DFT results

Q: What does MS1 give for Ga substituting for Al (next to 4 P) in Al4P3As [Pmm2] (1 in 16)?
A: The calculated widest band gap in the vicinity of the Fermi level is 1.858 eV and the calculated occupied-unoccupied gap is 1.858 eV.

Task: estimate the r2SCAN meta-GGA result for a Bi atom occupying a Hf lattice site (next to 3 N) in C1 Hf3 N3 Zr3 [Cm, no. 8] (1 out of 9).
Answer: substitutional energy 2.32 eV

Task: estimate the DFT (PBEsol) result for a Li atom occupying a Ga lattice site (4-fold site) in Bi1 Ga3 Pt4 Sr2 [C222, no. 21] (1 out of 9).
Answer: length of lattice vector a 6.049 angstrom, b 6.332 angstrom, lattice constant c 10.77 angstrom, avg. dopant–NN distance (4 neighbors) 2.881 angstrom and volumetric strain based on volume per atom -0.628 %

Q: What does HSE06 hybrid DFT give for a (110) slab of Al2 Co3 Mg1 [P4/mmm, no. 123] (4.0 Å thick layer)?
A: The density of states within about 0.2 eV of the Fermi energy is 0.151 states/eV per atom, the electron spin polarization in an energy window around EF is 73.75 % and the largest local spin magnetic moment μ_spin is 1.838 μ_B.

Q: What does PET-OMat-S (machine-learned potential) give for Ni2 Pd1 Pt1 Si2 [P4mm, no. 99]?
A: The Hill shear modulus is 63.16 GPa, the Hill Young's modulus EH is 171.0 GPa, the elastic modulus C11 is 236.6 GPa, the elastic modulus C12 is 172.3 GPa, the elastic modulus C13 is 150.7 GPa and the elastic modulus C33 is 344.6 GPa.

Q: What does r2SCAN meta-GGA give for Sr substituting for K in Fr2KAlCl6 [Fm-3m] (1 in 4) (remark: doubtful)?
A: The substitutional energy is 1.19 eV.

Q: What does DFT (PBEsol) give for a (101) film of Zr6C2N (about 10 Å thick ({301} on the underlying tetragonal axes), with Si for the outermost C)?
A: The vacuum work function is 4.66 eV.

Task: estimate the DFT-LDA result for the (101) surface of Zr4CoGa [P4/mcc] (8.3 Å film).
Answer: density of states within about 0.2 eV of the Fermi energy 1.314 states/eV per atom

Q: What does r²SCAN+SOC give for Ba2 Ga4 Pt5 [Fmmm, no. 69]?
A: The density of states within about 0.4 eV of the Fermi energy is 0.368 states/eV per atom.

Q: What does DFT (PBEsol) give for Co1 Mn3 [I4/mmm, no. 139] (remark: doubtful)?
A: The net magnetic moment μ is 0.12 μ_B/atom.

Task: estimate the HSE06 hybrid DFT result for Ir1 Rh1 Si2 Zn4 [P6̄m2, no. 187] (remark: doubtful: it includes the strain energy of another functional's geometry).
Answer: formation enthalpy -0.52 eV atom⁻¹

Q: What does HSE06 hybrid DFT give for a (101̄0) slab of Ag2 Ba1 In4 Pd1 [R3̄m, no. 166] (6.7 Å thick layer)?
A: The calculated Eg is 0.00 eV.

Q: What does r2SCAN meta-GGA give for the (100) surface of ramsdellite TiO2 [Pnma] (4.7 Å film)?
A: The surface energy is 0.65 J m⁻².
In the lab, TiO2 (rutile, P42/mnm) shows a mean surface energy of 2.2 J/m² (surface enthalpy).

Task: estimate the DFT (PBEsol) result for the (100) surface of Au2GeBi2 [P-1] (7.9 Å film).
Answer: surface energy 0.49 J m⁻²

Task: estimate the MACE-MPA-0 (machine-learned potential) result for SrGa2O4 [Fd-3m].
Answer: volume per atom 13.1 Å^3/atom
Experiment gives SrGa2O4 (P21/c) a volume of 14.42 Å³/atom (diffraction).

Q: What does HSE06 hybrid DFT give for a neutral vacant Ta site in K1 N2 Ta1 [I4̄2d, no. 122] (32 atoms per supercell)?
A: The calculated widest band gap in the vicinity of the Fermi level is 1.750 eV, the calculated occupied-unoccupied gap is 0.000 eV, the net μ_spin per cell is 5 μ_B and the largest local spin magnetic moment μ_spin is 0.669 μ_B.
In the lab, undoped K1 N2 Ta1 (Pbca) shows a band gap of 2.5 eV (powder, diffuse reflectance).

Q: What does DFT (PBEsol) give for a (001) slab of Cr1 O4 U1 [P2₁/c, no. 14] (8.0 Å thick layer)?
A: The largest local spin magnetic moment μ_spin is 2.293 μ_B.

Q: What does WC give for As4 In5 P1 [Imm2, no. 44] (remark: doubtful: it includes the strain energy of another functional's geometry)?
A: The formation enthalpy is -0.21 eV atom⁻¹.

Task: estimate the HSE06 hybrid DFT result for a neutral Mn vacancy in TiMnO4 [P2/c] (24-atom cell, from the pure elements) (remark: not the ground state; doubtful: it includes the strain energy of another functional's geometry).
Answer: E_form 12.50 eV

Q: What does optB86b-vdW give for a (110) slab of Ir4 Pd1 Sc5 [P4/mmm, no. 123] (8.9 Å thick layer) (remark: doubtful: it includes the strain energy of another functional's geometry)?
A: The surface energy is 2.03 J m⁻².

Q: What does DFT-LDA give for In2 S2 Se1 Si1 [P1̄, no. 2] (remark: doubtful: it includes the strain energy of another functional's geometry)?
A: The formation enthalpy is -0.51 eV atom⁻¹.

Q: What does r2SCAN meta-GGA give for a Se atom occupying a Cu lattice site in Cu2 O2 Sr1 [Fddd, no. 70] (1 out of 12)?
A: The calculated widest band gap in the vicinity of the Fermi level is 1.622 eV and the calculated occupied-unoccupied gap is 0.000 eV.
When Cu2 O2 Sr1 (I41/amd) is measured, the optical gap is 3.34 eV (at an unstated temperature, by spectroscopic ellipsometry, on a polycrystal).

Task: estimate the optB88-vdW result for a (110) slab of Ag1 Au1 Sr1 [Pnma, no. 62] (7.9 Å thick layer).
Answer: vacuum work function 3.01 eV

Q: What does DFT-LDA give for Sr4Sb2O [I4mm] (remark: doubtful: it includes the strain energy of another functional's geometry)?
A: The formation enthalpy is -1.72 eV atom⁻¹.